Computed values

crystal, space group, case, functional, remark, mean atomic volume [Å³/atom], experimental value
YTaO4 (yttrium orthotantalate), "I-4m2, no. 119", -, r²SCAN, -, 15, YTaO4 (P2/c): volume = 12.25 Å³/atom (diffraction)
Hf2GaBi3, P-4m2, at 3 GPa, HSE, -, 23, -
PtNi2Zn, "I-4m2, no. 119", -, DFT-LDA, -, 12, -
ordered Mo0.5W0.5SiC2, "P3m1, no. 156", -, PET-OMAD-S (machine-learned potential), -, 11, -
CuNb2S5O, "P1, no. 1", -, HSE, -, 22, -
ReMo2S3Se2Te, "Cm, no. 8", -, HSE06+D3(BJ), -, 18, -
ordered ScSb0.25As0.75, "Pm-3m, no. 221", -, DFT-LDA, -, 20, -
NaBiZr2O6, "Imm2, no. 44", -, MACE-MPA-0 (machine-learned potential), -, 14, -
Sc2NiSb, Amm2, -, r²SCAN+rVV10, -, 20, -
ZnGeO3, C2/m, -, GGA-PBEsol, -, 11, -
BaAg2O2, "I41/amd, no. 141", -, GGA-PBEsol, -, 18, -
Heusler NbRu2Ga, Fm-3m, -, PET-MAD-S 1.6 (machine-learned potential), -, 15, -
SrLa2O4, "C2/m, no. 12", -, r²SCAN+D3(BJ), doubtful: two programs disagree under rVV10, 18, -
LaPdZnGe2, I-4m2, -, PET-MAD-S 1.6 (machine-learned potential), -, 19, -
Ta6CN5, "P-31m, no. 162", -, DFT-LDA, -, 10, -
K2Na2SiO4, C2/m, -, DFT-LDA, -, 13, -